Computed values

Compound  Space group  Case  lab value  Theory  Remark  Result
Hf2ZrTaN4  Pmm2  -  -  HISS  -  theoretical bandgap 0.00 eV
Cu2NiPt  P4/mmm  -  -  DFT-LDA  doubtful: the average over energy may be far from the value at the Fermi level itself, and can even change the other way  near-Fermi-level density of states (DOS, window half-width ≈ 0.2 eV) 1.178 states/eV per atom
SrIn2P2  R-3m  -  SrIn2P2 (P63/mmc): volume 25.86 Å³/atom (90 K, diffraction)  PET-OMat-S (machine-learned potential)  -  mean atomic volume 26.9 Å3/atom
TaIrGe  F-43m  -  -  r²SCAN  -  me* 0.28 mₑ
CaAlSb  I4/mmm  on the lattice of CaMgSb  -  GGA-PBEsol  -  near-Fermi-level density of states (DOS, window half-width ≈ 0.2 eV) 0.528 states/eV per atom
Hf4AsGaN2  P-6m2  -  -  r²SCAN  -  theoretical bandgap 0.00 eV
γ-nickel(II) orthosilicate  -  -  Ni2SiO4 (Pnma): ordered moment 2.08 μB (for Ni, the larger of two sites' moments, at 2 K, by neutron diffraction, on a powder)  TPSS  -  largest local magnetic moment (spin contribution) 1.605 μB
SiCN2  Pmn21  -  -  r2SCAN+D3(BJ)  -  mean atomic volume 8.9 Å3/atom